DFT results

Mo2Re2S5Se3 (space group Cm) (+2.4% biaxial strain in the (100) plane) was studied in PBE+D3(BJ), where its density of electronic states g(E) within roughly 0.4 eV on either side of the Fermi level equals 0.496 states/eV per atom, its strain energy equals 10.59 meV/atom and its mean in-plane stress σ<sub>∥</sub> (positive = tensile) equals 3.692 GPa.
Al1 Ga2 N3 (space group P3m1) was studied in r2SCAN, where its calculated E<sub>g</sub> (direct) equals 2.808 eV. Measurements on Al1 Ga2 N3 (alloy, P63mc) find a band gap of 4.09 eV (film, photoluminescence peak).
Within rVV10, tungsten dioxide (space group P6<sub>3</sub>/mmc) is found to have a c<sub>33</sub> of 67.36 GPa, a c<sub>44</sub> of 11.94 GPa and a Poisson's ratio (Hill) of 0.270.
Within LDA, wurtzite ZnSe (space group P63mc) is found to have a calculated bandgap energy of 1.29 eV. When it is measured, the band gap is 2.8 eV (wurtzite, 300 K, direct).
Ge1 O6 Ti2 Zn1 (space group R3) (-3% biaxial strain in the (0001) plane) was studied in PET-MAD-S 1.6 (machine-learned potential), where its V/N equals 10.8 Å³/atom.
CsMgF3 (space group Pm-3m) (+3% uniaxial strain along [111]) was studied in PBEsol, where its calculated bandgap energy equals 6.68 eV.
Al3 Mo1 Ti4 (space group Cm) (-2% biaxial strain in the (100) plane) was studied in PBEsol, where its V/N equals 15.5 Å³/atom.
Cu1 Li2 Na1 Se4 Ti1 (space group P-42m) (-3% biaxial strain in the (001) plane) was studied in LDA, where its calculated E<sub>g</sub> (direct) equals 1.807 eV.
Within r2SCAN, cubic perovskite yttrium orthoaluminate (at 7.5 GPa) is found to have a hole effective mass (harmonic mean over directions) of 0.745 m_e.
Within rigid-ion Morse (force field), akimotoite (MgSiO3) (space group R-3) (-1% uniaxial strain along [0001]) (remark: without LO-TO splitting) is found to have a maximum zone-center phonon frequency (no LO-TO splitting) of 927 cm^-1. When unstrained MgSiO3 (R-3) is measured, the highest zone-centre phonon is 802 cm⁻¹ (powder, 293 K, Raman spectroscopy).
Within PBE, BiFe2AlO6 (space group R3) (-3% biaxial strain in the (0001) plane) is found to have a lattice constant a of 5.097 angstrom, a c of 14.64 angstrom, a density of 6.710 g/cm^3, a ⟨d<sub>NN</sub>⟩ of 1.957 angstrom, a minimum first-shell distance around Al of 1.931 angstrom and a longest center-to-vertex distance in the Al coordination polyhedron of 1.932 angstrom.
Cd2STe (space group P-4m2) (+1.5% biaxial strain in the (110) plane) was studied in HSE06@PBE, where its calculated E<sub>g</sub> (direct) equals 1.044 eV.
Within PBEsol, Co2Ni2Al3 (space group R-3m) (-1.2% biaxial strain in the (0001) plane) is found to have a calculated bandgap energy of 0.00 eV.
Within r2SCAN, Cs1 Cu2 I3 (space group Cmcm) (+0.75% biaxial strain in the (010) plane) is found to have an electron band mass of 0.28 m_e.
Within PBEsol0, TlGa3AlP5 (space group R3m) is found to have a calculated E<sub>g</sub> (direct) of 1.954 eV.
Within PBE, cubic strontium titanium oxide (+1.2% uniaxial strain along [110]) is found to have an electron band mass of 0.59 m_e. In experiments on SrTiO3 (Pm-3m), the electron mass is 1.5 mₑ (a cyclotron mass, at a low temperature, by quantum oscillations, on electron-doped single crystals).
Within PBEsol, ordered Ga<sub>0.4</sub>Al<sub>0.6</sub>N (space group R3m) (+1.5% shear strain between [11-20] and [1-100]) is found to have a hole effective mass (harmonic mean over directions) of 0.614 m_e, a strain energy of 1.013 meV/atom and a stress in shear of 2.000 GPa.
Within PBE, wurtzite cadmium selenide (space group P6<sub>3</sub>mc) (+1% uniaxial strain along [0001], other dimensions held) (remark: without LO-TO splitting) is found to have a maximum zone-center phonon frequency (no LO-TO splitting) of 170 cm^-1.
Within PBEsol, Fe2Co3Ni3 (space group P4mm) is found to have a density of electronic states g(E) within roughly 0.2 eV on either side of the Fermi level of 0.812 states/eV per atom, a spin polarisation of the electronic states near the Fermi level of -52.84 % and a largest single-site spin moment (m<sub>max</sub>) of 2.690 μ_B.
Within PBE, rhombohedral BaTiO3 (space group R3m) (at 4 GPa) is found to have a calculated E<sub>g</sub> (direct) of 2.731 eV. In experiments on BaTiO3 (tetragonal, P4mm) at ambient pressure, the smallest direct gap is 3.05 eV (single crystal, 298 K, from k^2 extrapolation, optical absorption edge).
Within PBEsol, C1 Ge2 Pb1 Si2 (space group Imm2) (on the lattice of SnSi2CGe2) is found to have a density of electronic states g(E) within roughly 0.2 eV on either side of the Fermi level of 0.280 states/eV per atom.
Within PET-MAD-S 1.6+D3(BJ) (machine-learned potential), Al2 Ga1 In2 P5 (space group R3m) (+0.5% biaxial strain in the (10-10) plane) is found to have a strain energy of 0.551 meV/atom and a mean in-plane stress σ<sub>∥</sub> (positive = tensile) of 0.752 GPa.
Al1 As1 B1 N1 (space group R3m) (-2.25% biaxial strain in the (0001) plane) was studied in PBE, where its lowest optical phonon frequency at Γ (imaginary shown as negative) equals 156.9 cm^-1.
Al4 Ir3 Rh1 (space group Im-3m) was studied in PET-OMat-S (machine-learned potential), where its lowest optical phonon frequency at Γ (imaginary shown as negative) equals 122.2 cm^-1.